Cs2NaBiCl6 (Fm-3m) (on the lattice of Cs2AgBiCl6) was studied in PBE0@PBE, where its calculated minimum direct energy gap equals 5.604 eV.
Within HSE06@PBE, CdZn₂O₃ (I4̄m2) is found to have a calculated minimum direct energy gap of 1.731 eV.
Within r2SCAN, PbAs₂O₆ (P3̄1m) (on the lattice of PbSb2O6) is found to have a calculated minimum direct energy gap of 1.562 eV.
Within WC, GeSi3 (P3m1) (-0.8% biaxial strain in the (0001) plane) is found to have a calculated minimum direct energy gap of 0.752 eV.
Within PBEsol, CdTe (cadmium telluride) (+0.5% biaxial strain in the (001) plane) is found to have a calculated minimum direct energy gap of 0.588 eV. In experiments on unstrained CdTe (F-43m), the band gap is 1.49 eV (300 K).
Within HSE06, rock-salt lithium chloride (at 7.5 GPa) is found to have a calculated minimum direct energy gap of 8.677 eV. Experiment gives LiCl (Fm-3m) at ambient pressure a band gap of 9.5 eV (approximate, exciton absorption not clearly separated, optical absorption).
Al₂BAs₃ (P3m1) (+1.2% shear strain between [1-100] and [0001]) was studied in GW (G0W0 from PBE), where its calculated minimum direct energy gap equals 1.038 eV.
Within HSE06@PBE, K₄ZnP₂ (R3̄m) is found to have a calculated minimum direct energy gap of 1.759 eV.
Within LDA, SrGaGeH (P3m1) is found to have a calculated minimum direct energy gap of 0.425 eV.
Within HSE06, K₃OI (Pm3̄m) (at 6 GPa) is found to have a calculated minimum direct energy gap of 2.901 eV.
Within B3LYP, MgO (magnesium oxide) (at 1.5 GPa) is found to have a calculated minimum direct energy gap of 7.042 eV. Experiment gives MgO (rocksalt, Fm-3m) at ambient pressure a band gap of 7.67 eV (direct).
rock-salt sodium fluoride was studied in HSE06@PBE, where its calculated minimum direct energy gap equals 8.511 eV. In the lab, NaF (Fm-3m) shows a band gap of 11.5 eV.
Within HSEsol, TiSiC₂ (P4̄m2) (-2.4% biaxial strain in the (110) plane) (remark: doubtful: the step to a band edge, which was taken from another method's bands, may not hold here) is found to have a calculated minimum direct energy gap of 1.561 eV.
calcite LuBO3 (R-3c) was studied in mBJ, where its calculated minimum direct energy gap equals 7.677 eV.
Within HSE06@PBE, cristobalite-type boron phosphate (+3% biaxial strain in the (100) plane, other dimensions held) is found to have a calculated minimum direct energy gap of 9.287 eV.
Within HSE06@PBE, AlN (aluminum nitride) (+1.5% uniaxial strain along [11-20], other dimensions held) is found to have a calculated minimum direct energy gap of 5.339 eV. In experiments on unstrained AlN (P63mc), the band gap is 6.02 eV (298 K, direct).
rock-salt potassium bromide was studied in GW (G0W0 from PBE), where its calculated minimum direct energy gap equals 7.111 eV. Experimentally, it has a band gap of 7.6 eV.
Within HSE06, rock-salt barium sulfide (Fm3̄m) (+1% biaxial strain in the (001) plane, other dimensions held) is found to have a calculated minimum direct energy gap of 3.252 eV. Experimentally, unstrained BaS (NaCl structure, Fm-3m) has a smallest direct gap of 3.94 eV (2 K, at X).
rock-salt magnesium sulfide (-1% biaxial strain in the (001) plane) was studied in PBE+D3(BJ), where its calculated minimum direct energy gap equals 3.724 eV.
Within LDA, cubic sodium sulphide (+2% biaxial strain in the (001) plane) is found to have a calculated minimum direct energy gap of 2.413 eV.
cubic cadmium sulphide (F4̄3m) (+1.2% uniaxial strain along [111]) was studied in PBE+SOC, where its calculated minimum direct energy gap equals 1.077 eV. Measurements on unstrained CdS (sphalerite, F-43m) find a band gap of 2.42 eV (298 K).
AlBN₂ (P4̄m2) (+1.5% shear strain between [001] and [100]) was studied in GW (G0W0 from PBE), where its calculated minimum direct energy gap equals 4.583 eV.
Within PBE, Mg3Sb2 (P-3m1) (remark: doubtful: the gap is so narrow that the bands may be crossed or inverted) is found to have a calculated minimum direct energy gap of 1.143 eV.
Within PBE, BaAlGeH (P3m1) (-2% biaxial strain in the (0001) plane) is found to have a calculated minimum direct energy gap of 1.325 eV.
BaCu2S2 (I4/mmm) was studied in LDA, where its calculated minimum direct energy gap equals 0.291 eV. Experimentally, BaCu2S2 (α, Pnma) has a band gap of 2.3 eV.
half-Heusler HfPtGe (F-43m) (+2% biaxial strain in the (110) plane, other dimensions held) was studied in PBEsol, where its calculated minimum direct energy gap equals 0.826 eV.
HfTiO4 (I41/amd) (on the lattice of HfSiO4) was studied in PBEsol, where its calculated minimum direct energy gap equals 4.075 eV.
cubic K3Bi (Fm-3m) (on the lattice of K3Sb) was studied in HSE06@PBE, where its calculated minimum direct energy gap equals 0.910 eV.
Within PBE0, cubic boron phosphide is found to have a calculated minimum direct energy gap of 5.043 eV. When BP (F-43m) is measured, the smallest direct gap is 4.25 eV (film, photo- and electroreflectance).
YNiSb (F-43m) (at 3 GPa) was studied in GW (G0W0 from PBE), where its calculated minimum direct energy gap equals 1.647 eV.
half-Heusler VFeSb (at 4 GPa) was studied in GW (G0W0 from PBE), where its calculated minimum direct energy gap equals 1.010 eV.
Within BLYP, double perovskite barium magnesium tungstate (at 5 GPa) is found to have a calculated minimum direct energy gap of 2.826 eV.